{"formula": "ordered In0.5Al0.5P", "sg": "P-4m2, No. 115", "case": "uniaxial [001] strain of +0.5%", "xc": "GW (G0W0@PBE)", "calculated VBM–CBM gap [eV]": 2.23, "experimental value": "In0.5Al0.5P (alloy, F-43m): smallest direct gap 2.69 eV (film, 5 K)"}
{"formula": "GaTe", "case": "free-standing 2D crystal, +3% in-plane uniaxial strain perpendicular to the shortest lattice vector, other dimensions fixed", "xc": "HSE06", "calculated VBM–CBM gap [eV]": 2.07}
{"formula": "MgY2H8", "case": "free-standing 2D crystal", "xc": "HSEsol", "calculated VBM–CBM gap [eV]": 3.90}
{"formula": "InS", "sg": "R3m, No. 160", "xc": "HSE06@PBE", "calculated VBM–CBM gap [eV]": 1.35, "experimental value": "InS (orthorhombic, Pnnm): band gap 1.9 eV"}
{"formula": "In3Ga2P3As2", "sg": "R3m, No. 160", "case": "pressure: 1 GPa", "xc": "r²SCAN+D4", "calculated VBM–CBM gap [eV]": 0.61}
{"formula": "InTaAs2I2", "sg": "Pm", "case": "at 1 GPa", "xc": "HSEsol", "calculated VBM–CBM gap [eV]": 0.33}
{"formula": "TiSSe", "case": "free-standing 2D crystal", "xc": "rSCAN", "calculated VBM–CBM gap [eV]": 0.00}
{"formula": "CsSnClI2", "sg": "Pmmm", "case": "-0.5% uniaxial strain along [010]", "xc": "GW (G0W0@PBE)", "calculated VBM–CBM gap [eV]": 2.63}
{"formula": "Ba3In2O6", "sg": "I4/mmm", "xc": "HSEsol", "calculated VBM–CBM gap [eV]": 2.07, "experimental value": "band gap 2.8 eV (tetragonal, powder)"}
{"formula": "MnCo", "sg": "P4/mmm, No. 123", "xc": "r²SCAN", "calculated VBM–CBM gap [eV]": 0.00}
{"formula": "zinc-blende CdTe", "sg": "F-43m, No. 216", "case": "uniaxial strain ∥ [001]: +1%, transverse dimensions constant", "xc": "HSE06", "calculated VBM–CBM gap [eV]": 1.12, "experimental value": "unstrained CdTe (sphalerite, F-43m): band gap 1.5 eV (at Γ)"}
{"formula": "ordered Sn0.25Si0.75", "sg": "R3m, No. 160", "xc": "HSE06@PBE", "calculated VBM–CBM gap [eV]": 0.68}
{"formula": "NbWMo2S8", "sg": "Imm2", "case": "+0.5% biaxial strain in the (010) plane", "xc": "GFN1-xTB (tight binding)", "remark": "doubtful: it relaxed to a cell whose proportions differ from the given one's by over 8%", "calculated VBM–CBM gap [eV]": 0.00}
{"formula": "ordered Mg0.2Cd0.8Se", "sg": "I-4m2, No. 119", "xc": "vdW-DF-cx", "calculated VBM–CBM gap [eV]": 0.96}
{"formula": "zinc-blende ZnO", "case": "+5.4% shear, axes [001] and [110]", "xc": "r²SCANh", "calculated VBM–CBM gap [eV]": 1.97, "experimental value": "unstrained ZnO (zinc blende, F-43m): band gap 3.27 eV"}
{"formula": "HfWO5", "sg": "I4mm, No. 107", "xc": "revPBE", "calculated VBM–CBM gap [eV]": 1.48}
{"formula": "NbMoN2", "sg": "P-3m1", "case": "-3% uniaxial strain along [0001]", "xc": "PBE", "calculated VBM–CBM gap [eV]": 0.00}
{"formula": "MgPbZrHfO6", "sg": "I-4, No. 82", "xc": "HSE06@PBE", "calculated VBM–CBM gap [eV]": 4.60}
{"formula": "La3YO6", "sg": "P3m1, No. 156", "xc": "HSEsol", "calculated VBM–CBM gap [eV]": 5.39}
{"formula": "MnCd2ZnO4", "sg": "P3m1, No. 156", "case": "with the lattice vectors of MgCd2ZnO4", "xc": "PBE", "calculated VBM–CBM gap [eV]": 0.00}
{"formula": "GeSiO4", "sg": "P21212", "case": "+2.4% biaxial strain in the (100) plane", "xc": "HSE06@PBE", "calculated VBM–CBM gap [eV]": 4.50}
{"formula": "WMoSe4", "sg": "Pmma", "case": "-0.5% biaxial strain in the (001) plane", "xc": "r²SCAN+D3(BJ)", "calculated VBM–CBM gap [eV]": 0.98, "experimental value": "Mo0.5W0.5Se2 (monolayer, P63/mmc): optical gap 1.57 eV (monolayer, 300 K, photoluminescence)"}
{"formula": "YAl3N4", "sg": "P3m1", "case": "on the lattice of InAl3N4", "xc": "GW (G0W0@PBE)", "calculated VBM–CBM gap [eV]": 3.39}
{"formula": "Pb2AlTaO6", "sg": "P4/mmm, No. 123", "case": "under biaxial strain of +0.5% in the (001) plane", "xc": "HSE06@PBE", "calculated VBM–CBM gap [eV]": 2.96}